Calculations on the (30-31) surface of LaPt3Al2 [P6/mmm] with r²SCAN yield a surface energy of 1.5 J/m².
Calculations on Ho2 O2 Se1 [No. 164] with optB86b-vdW (remark: 4f moments left out) yield a net moment of 0.0 μB per atom.
With r²SCAN, we obtain for Mg1 O2 Rb2 [No. 72] a net moment of 0.0 μB per atom.
With r2SCAN+D4, we obtain for TaIrTe4 [Pmn21] a net moment of 0.0 μB per atom.
Calculations on SrAu2O4 [I41/a] with r²SCAN yield a volume of 14 Å³ per atom. As measured, it has a volume of 13.88 Å³/atom (diffraction).
With r²SCAN, we obtain for Mg1 P1 Sb1 Si1 [No. 24] a net moment of 0.0 μB per atom.
With r²SCAN, we obtain for the Sb4 Zr5(1 1 0) surface [No. 87] a surface energy of 0.6 J/m².
With r²SCAN, we obtain for the (001) surface of Cu2Au [Cmcm] a work function of 4.7 eV.